Computed values

PBEsol predicts that GaHg3Sr4 (Pmm2, no. 25) has a volume of 31.5 Å³/atom. BLYP gives YSe2 (P42/mnm, no. 136) a volume of 33.0 Å³/atom. PBEsol predicts that HfZnCu2S4 (Pmn21, no. 31) (remark: doubtful) has a mean electron mass of 1.09 m_e. r2SCAN+D3(BJ) gives ScSiS3 (R-3) a volume of 21.0 Å³/atom. TM gives Pt2VLi (P4/mmm, no. 123) an energy of formation of -0.51 eV/atom. PET-OMat-S (machine-learned potential) predicts that Fe2N (P-3m1, no. 164) has a volume of 9.5 Å³/atom. As measured, Fe2N (P-31m) has a volume of 9.75 Å³/atom (diffraction). TM gives Pb7Nb10 (P-31m, no. 162) a density of states within about 0.4 eV of the Fermi level of 0.649 states/eV per atom. r2SCAN predicts that Hg3CdS4 (P-43m, no. 215) has a volume of 25.9 Å³/atom. PET-OMat-S (machine-learned potential) predicts that TaB2 (R-3m) has a bulk modulus of 265 GPa. Measurements on TaB2 (AlB2-type hexagonal, P6/mmm) find a bulk modulus of 336.3 GPa (powder, equation of state from high-pressure X-ray diffraction). r2SCAN-L predicts that Al2GaP3 (Immm) has a density of states within about 0.2 eV of the Fermi level of 0.435 states/eV per atom. HSE06 gives Al3Sr3Si2SbO14 (P321, no. 150) (+0.75% biaxial strain in the (0001) plane) a strain normal to the (0001) plane of -0.556 %. PET-OMAD-S (machine-learned potential) gives Ga4Al3Sb2As5 (R3m) an elastic constant C44 of 28.85 GPa, a Poisson's ratio (Hill average) of 0.264, a Vickers hardness (empirical estimate) of 4.938 GPa, a longitudinal speed of sound in a polycrystal of 4.639 km/s, a transverse speed of sound in a polycrystal of 2.626 km/s and an elastic Debye temperature of 299.5 K. PET-MAD-S 1.6 (machine-learned potential) gives Ga3In3PSb5 (Pmm2, no. 25) (-1.2% biaxial strain in the (001) plane) an energy relative to the unstrained cell of 1.865 meV/atom and a mean in-plane stress, positive in tension of -1.015 GPa. r2SCAN+rVV10 gives C20H16Br2 (P-1) (+1.5% biaxial strain in the (001) plane) (remark: doubtful) a hole mass (harmonic mean over directions) of 5.045 m_e. r2SCAN gives MnSr3N3 (P63/m, no. 176) (+0.5% biaxial strain in the (0001) plane) (remark: doubtful) a spin polarisation near the Fermi level of 64.55 %. PBEsol gives Ge4Si7C (P3m1, no. 156) (+1.5% biaxial strain in the (0001) plane) a volume of 19.8 Å³/atom. r2SCAN predicts that Ni4IrW (F-43m, no. 216) (-1% biaxial strain in the (001) plane) has a density of 14.68 g/cm³, a mean distance to the nearest neighbour of 2.421 Å, a shortest distance from Ni to its first shell of neighbours of 2.288 Å, a longest distance from Ni to its first shell of neighbours of 2.312 Å and a strain normal to the (001) plane of 0.886 %. MACE-MPA-0 (machine-learned potential) predicts that NbZr2HfO8 (I4/mmm, no. 139) has an elastic constant C44 of 46.10 GPa, a Poisson's ratio (Hill average) of 0.333, a longitudinal speed of sound in a polycrystal of 7.112 km/s, a transverse speed of sound in a polycrystal of 3.561 km/s and an elastic Debye temperature of 533.6 K. HLE17 gives CoAuCuBi3 (P-3m1) a density of states within about 0.4 eV of the Fermi level of 0.620 states/eV per atom. HSE06 gives Y2Mg3O6 (R3m, no. 160) a calculated smallest direct gap of 3.840 eV. r2SCAN gives Zr2HfBa3As6 (C2/m, no. 12) (on the lattice of Ba3HfZr2P6) a bulk modulus of 92 GPa. r2SCAN predicts that SnAg3F7 (R3m, no. 160) (remark: doubtful) has a hole mass (harmonic mean over directions) of 4.032 m_e. MACE-MPA-0 (machine-learned potential) gives CoMoV3Ti3 (R3, no. 146) an energy relative to the R-3 order of 26.66 meV/atom. PBEsol+SOC gives AlCo2 (P63/mmc, no. 194) (on the lattice of Pd2Al) a calculated band gap of 0.00 eV. rev-vdW-DF2 gives PtSCl2 (P-1) (+2.4% biaxial strain in the (100) plane) an energy relative to the unstrained cell of 1.652 meV/atom and a mean in-plane stress, positive in tension of 0.612 GPa. MACE-MPA-0 (machine-learned potential) gives HfCa6S8 (Fm-3m, no. 225) an energy of formation of -2.06 eV/atom. r2SCAN+rVV10 predicts that Ga2TeSe (P3m1, no. 156) has a mean electron mass of 0.13 m_e. optB88-vdW gives hcp Cd (P63/mmc) (at 3 GPa) (remark: without LO-TO splitting) a top optical phonon of 140 cm-1. PBEsol predicts that U2KTe6 (Immm, no. 71) has a density of states within about 0.2 eV of the Fermi level of 1.680 states/eV per atom, a spin polarisation near the Fermi level of 92.34 % and a largest spin moment on one atom of 1.916 μB. PBEsol gives Ni4Ti2ZrHfSi4 (Cm, no. 8) (+0.8% uniaxial strain along [100]) a volume of 14.3 Å³/atom. PBEsol predicts that Ni8AuPdV2 (P-4m2, no. 115) has a lattice constant a of 4.619 Å, a lattice constant c of 6.536 Å, a density of 10.42 g/cm³ and a mean distance to the nearest neighbour of 2.425 Å. r2SCAN predicts that MoW3O12 (Pmmm, no. 47) (remark: doubtful) has a mean electron mass of 0.26 m_e.